Calculations on rhombohedral CrMnO₃ (R3̄) with MACE-MPA-0 (machine-learned potential) yield a volume per atom of 11 Å³ per atom.
Calculations on TiMo3CN3 (P3m1) (+1.6% biaxial strain in the (0001) plane) with vdW-DF-cx yield a volume per atom of 10 Å³ per atom.
With SevenNet-0+D3(BJ) (machine-learned potential), we obtain for CdZnO2 (P3m1) (+1.5% biaxial strain in the (0001) plane) a volume per atom of 14 Å³ per atom.
With DFT-PBE, we obtain for rhombohedral InAlNSb (R3m) a volume per atom of 22 Å³ per atom.
With DFT-PBEsol, we obtain for tetragonal LiTaO₃ (P4/mbm) a volume per atom of 11 Å³ per atom. When LiTaO3 (R3c) is measured, the volume is 10.56 Å³/atom (diffraction).
With PET-OMAD-S (machine-learned potential), we obtain for C15 YAl₂ (+1% biaxial strain in the (001) plane) a volume per atom of 20 Å³ per atom.
With PET-OMat-S (machine-learned potential), we obtain for tetragonal ordered W₀.₇₅Mo₀.₂₅O₃ (P4mm) (-1% biaxial strain in the (001) plane) a volume per atom of 14 Å³ per atom.
Calculations on monoclinic CuZr (Cm) with DFT-PBEsol yield a volume per atom of 17 Å³ per atom.
Calculations on Pd2Te2SeS (Pm) with PET-MAD-S 1.6 (machine-learned potential) yield a volume per atom of 22 Å³ per atom.
Calculations on monoclinic ordered SnS₁.₅Se₀.₅ (Cm) (at 1.5 GPa) with DFT (LDA) yield a volume per atom of 22 Å³ per atom.
With PBEsol+D3(BJ), we obtain for rhombohedral InSbSTe₂ (R3m) a volume per atom of 26 Å³ per atom.
Calculations on rhombohedral TaHfCN (R3m) with SevenNet-0 (machine-learned potential) yield a volume per atom of 12 Å³ per atom.